Calculated properties

Ir$_3$Co, (100) slab, thickness ≈ 8 Å, Fe substituted for the outermost Co by PBEsol (remark: doubtful: the run may have ended in a false, metastable or unconverged electronic or spin state) → spin polarization around the Fermi energy -8.62 %
TiNb2Mn3 (P4/mmm), (110) surface, 8.5 Å film by PBEsol → spin polarization around the Fermi energy -27.18 %, highest spin moment of any atom 1.660 Bohr magnetons
vanadyl molybdate (P4/n) by PBEsol → spin polarization around the Fermi energy 11.04 %, highest spin moment of any atom 0.179 Bohr magnetons [experiment: ordered moment = 0.41 μB (for V, 2 K, neutron powder diffraction)]
Sc$_3$Ir$_2$CoSn$_3$ (P$\bar{6}$2m), $\mathrm{Sn_{Ir}}^{0}$ center, simulation box of 27 atoms by rev-vdW-DF2 → spin polarization around the Fermi energy -1.13 %, net magnetic moment of the simulation cell (spin only) 0.296 Bohr magnetons, highest spin moment of any atom 0.171 Bohr magnetons
SrCo$_2$PAs(100) (I4mm), film 3.8 angstroms in thickness by HSE06 (remark: doubtful) → spin polarization around the Fermi energy 34.64 %
TaVPd$_6$ (P4/mmm), $\mathrm{Hf_{Ta}}$ center, 1 out of 4 by WC (remark: doubtful: the average over energy may be far from the value at the Fermi level itself, and can even change the other way) → spin polarization around the Fermi energy 82.51 %
TiPt2Al, (110) film, about 8 Å thick, with Ga for the outermost Al by PBEsol → spin polarization around the Fermi energy 8.78 %
Mn8Si (I4/mmm), neutral Si-on-Mn antisite (next to 11 Mn and 1 Si), 27-atom cell by PBEsol (remark: doubtful) → spin polarization around the Fermi energy -0.57 %, highest spin moment of any atom 1.212 Bohr magnetons
EuCd$_2$Sb$_2$(0001) (P$\bar{3}$m1), film 22.3 angstroms in thickness by PBEsol → spin polarization around the Fermi energy 94.71 %, highest spin moment of any atom 6.878 Bohr magnetons
Sr$_2$FeNiO$_6$ (Fm$\bar{3}$m), $\mathrm{Ni_{Fe}}^{0}$ center, simulation box of 40 atoms by PBEsol (remark: doubtful) → spin polarization around the Fermi energy -25.64 %, net magnetic moment of the simulation cell (spin only) 13.28 Bohr magnetons
Fe$_4$Al$_3$(001) (I4/mmm), film 9.8 angstroms in thickness by r2SCAN (remark: doubtful) → spin polarization around the Fermi energy -9.02 %
erbium iridium silicide (ErIr2Si2) (I4/mmm), neutral vacant Er site (Va_Er), 25-site supercell by HSE06 → spin polarization around the Fermi energy 0.22 %, net magnetic moment of the simulation cell (spin only) 12.13 Bohr magnetons, highest spin moment of any atom 3.022 Bohr magnetons
MnPt$_2$Zn$_8$(001) (Immm), film 10.5 angstroms in thickness by HSE06 (remark: not the ground state; doubtful) → spin polarization around the Fermi energy -20.29 %
rocksalt erbium monosulfide(001), film 10.9 angstroms in thickness by PBEsol (remark: not the ground state) → spin polarization around the Fermi energy -94.58 %, highest spin moment of any atom 2.375 Bohr magnetons
nickelous oxide (Fm$\bar{3}$m) by PBEsol (remark: not the ground state; doubtful) → spin polarization around the Fermi energy -20.06 %
MnFe2Ni (P4mm), Al substituting for Ni, 1 in 9 by r2SCAN (remark: doubtful) → spin polarization around the Fermi energy -14.50 %, net magnetic moment of the simulation cell (spin only) 79.01 Bohr magnetons, highest spin moment of any atom 3.050 Bohr magnetons